Calculated properties

According to HSE06, the C_Si-C_Si associate in Si has a complex binding energy (energy released on pairing) for Fermi level at the valence band maximum of -1.51 eV, a complex binding energy (energy released on pairing) for Fermi level in the middle of the gap of -1.48 eV, a complex binding energy (energy released on pairing) for Fermi level at the conduction band minimum of -0.71 eV and a complex binding energy (energy released on pairing) for neutral pair from neutral constituents of -1.51 eV.
According to r²SCAN, the B_Al-Ca_Al associate in AlN has a complex binding energy (energy released on pairing) for B_Al• + Ca_Al× → (B_Al-Ca_Al)• of 0.86 eV, a complex binding energy (energy released on pairing) for B_Al× + Ca_Al× → (B_Al-Ca_Al)× of 0.84 eV and a complex binding energy (energy released on pairing) for B_Al× + Ca_Al′ → (B_Al-Ca_Al)′ of 0.41 eV.
According to HSE06, the (110) surface plane of Ag3Ga2AlSe6 in I-4 (3 Se termination above Ag3GaAl2, from the bulk band edges) has an E_vac − E_VBM of 6.17 eV.
According to r2SCAN with HSE06 band edges, the point defect Cu_i in Cu2SiSe3 in Cc (remark: further charges may be stable) has a zero-phonon line (ZPL) for hole capture at q = -1 of 1.23 eV, a reorganisation energy λ for hole capture by a centre of charge -1 of 0.24 eV, an avg. phonon energy (h⁺ capture at q = -1) of 25 meV, a lower-bound estimate of the Huang–Rhys parameter S for hole trapping in charge state -1 of 9.6, a classical hole capture barrier (q = -1) of 1.04 eV and an emission maximum assuming radiative hole capture by a center of charge -1 of 0.99 eV.
According to r2SCAN+rVV10, the (010) surface plane of Pb6O4(BO3)(NO3) in Pmmn (Pb termination above Pb and 2 O) has a scalar surface stress ½ Tr f (positive if tensile) of -0.2 N/m.
At the PBE0 level, the La_Ca-V_Ca associate in CaF2 in Fm-3m shows a complex binding energy (energy released on pairing) for La_Ca• + V_Ca′ → (La_Ca-V_Ca)× of 0.80 eV and a complex binding energy (energy released on pairing) for La_Ca• + V_Ca′′ → (La_Ca-V_Ca)′ of 1.17 eV.
At the HSE06 level, the point defect Br_i in ZnBr2 in I41/acd shows a (+/0) defect level above the top of the valence band of 1.92 eV, a (+/0) defect level below the bottom of the conduction band of 2.59 eV, a (0/-) defect level above the top of the valence band of 2.13 eV and a (0/-) defect level below the bottom of the conduction band of 2.39 eV.
According to r2SCAN with HSE06 band edges, S on F's site in MgAu2F8 in P21/c (site 4e at 0.43 0.7 0.28) has an unpaired electron number in the q = +1 state of 2, an unpaired electron number in the q = 0 state of 1 and an unpaired electron number in the q = -1 state of 0.00.
At the r²SCAN level, the point defect V_O× in aluminate sodalite Ca4Al6O12Te (O-rich) shows a defect formation energy (no ionic relaxation) of 6.92 eV and a ΔM_tot of 0.0 Bohr magnetons.
According to r2SCAN with HSE06 band edges, the point defect W_Sb in double perovskite Sr2YSbO6 (remark: further charges may be stable) has a (0/-) defect level above the top of the valence band of 4.76 eV and a (0/-) defect level below the bottom of the conduction band of 1.01 eV.
At the HSE06 level, Sc migration by the vacancy mechanism in CdTe in F-43m (zinc-blende, on Cd's site, paired with a vacancy of Cd, charge -1) shows a migration barrier for 3D percolation of 1.06 eV and a highest saddle-point energy for solute jumps of 0.82 eV.
At the r2SCAN+rVV10 with HSE06 band edges level, the point defect Te_Cd in HgCd3Te4 in P-4m2 (site 2f at 0.5 0.5 0.25) (remark: further charges may be stable) shows an emission bandwidth at room temperature for electron capture by a center of charge +1 of 0.35 eV.
At the r²SCAN level, the (10-11) surface plane of Ta6Zn7 in R-3m (Ta termination above Zn) shows an electron work function of 4.17 eV.
According to r²SCAN, the (0001) surface of Y2CoRu3 in R-3m (ending in half a plane of Co over Y) has an outward displacement of the outermost Co atoms relative to the slab centre of -0.27 Å.
At the r2SCAN+rVV10 with HSE06 band edges level, interstitial Si in Ca2SiSe4 in Pnma (in the growth that favours it most) shows a formation energy at the VBM for charge state +4 of -0.65 eV, a formation energy at the VBM for charge state +3 of -0.14 eV, a formation energy at the VBM for charge state +2 of -0.19 eV, a formation energy at the VBM for charge state +1 of 1.40 eV, a formation energy at the VBM for charge state 0 of 2.56 eV and a formation energy at the VBM for charge state -1 of 4.90 eV.
At the r2SCAN+rVV10 with HSE06 band edges level, the point defect Hf_Ge in α-GeTe in R3m (in the growth that favours it most) (remark: further charges may be stable) shows a defect formation enthalpy with the Fermi energy at midgap of 1.90 eV.
According to r2SCAN+rVV10, the (0001) surface plane of 2H-GaS (S termination above Ga, from the bulk band edges) has an electron affinity (EA) of 3.88 eV.
According to r2SCAN+rVV10 with HSE06 band edges, interstitial H in Rb3Pr3P4S16 in P-1 (remark: 4f levels left out) has a (+/-) defect level above the top of the valence band of 1.98 eV and a (+/-) defect level below the bottom of the conduction band of 1.29 eV.
According to r2SCAN+rVV10, PtTe2 in P-3m1 has a ΔEf of -0.43 eV per atom. As measured, PtTe2 (P-3m1) has a formation enthalpy of -81 kJ/mol (powder, 298.15 K, calorimetry).
At the r²SCAN level, EuAgP in P63/mmc shows a saturation magnetisation μ_0M_s of 1.23 T and a P(EF) of 100 %.
At the r²SCAN level, the (10-10) surface plane of Nb2NiAl3 in P63/mmc (Nb2Al termination above 2 Al) shows an outward displacement of the outermost Nb atoms relative to the slab centre of -0.27 Å and an outward displacement of the outermost Al atoms relative to the slab centre of 0.09 Å.
At the r²SCAN level, a dilute Si solute in MoB in I41/amd (remark: it replaces B) shows a solution enthalpy at the solid solubility limit of 1.66 eV and a volume change ΔV of 7.6 Å³ per solute atom.
According to r2SCAN+rVV10, the (010) surface plane of HgCdS2 in Pna21 (HgCdS2 termination above HgCdS2) has a specific surface energy of 0.43 J m-2.
According to r2SCAN with HSE06 band edges, the point defect V_O in forsterite (Mg2SiO4) in Pnma (site 8d at 0.16 0.53 0.28, in the growth that favours it most) (remark: further charges may be stable) has a defect formation enthalpy with the Fermi energy at midgap of 1.60 eV.
According to HSE06, the point defect H_i in ScVO2(SeO3)2 in P21/c has a (+/0) defect level above the top of the valence band of 1.52 eV and a (+/0) defect level below the bottom of the conduction band of 2.43 eV.
According to r2SCAN with HSE06 band edges, N vacancy in GaAl2N3 in Cc (site 4a at 0.37 0.41 0.12) has an emission FWHM at room temperature for hole capture in charge state 0 of 0.54 eV.
According to r²SCAN, a random substitutional alloy of Ga0.75In0.25TaO4 in P2/c has a mean atomic volume of 11.0 Å3/atom.
At the r2SCAN+U+rVV10 level, the (010) surface of Tl2MnF5·H2O in Cmcm (ending in O over 2 H, 2 F, 2 Tl and Mn2F6, from the bulk band edges) shows an E_vac − E_VBM of 7.04 eV.
According to HSE06, the (10-17) surface plane of InGeTe3 in R-3 (Te termination above Te (out of GeTe), Ge (out of GeTe), In, Te and Te, from the bulk band edges) has an E_vac − E_VBM of 5.65 eV.
According to r²SCAN, the (001) surface plane of BaCa(CO3)2 in P21/m (O termination above C, from the bulk band edges) has an electron affinity (EA) of 1.39 eV.
According to HSE06, the (10-12) surface of CaMg2N2 in P-3m1 (ending in N over Mg, from the bulk band edges) has an electron affinity (EA) of 1.04 eV.
At the r²SCAN level, the (100) surface plane of rutile TiO2 in P42/mnm (O termination above Ti, from the bulk band edges) shows an E_vac − E_VBM of 7.77 eV. In the lab, TiO2 (P42/mnm) shows an ionisation energy of 8 eV ((110) face).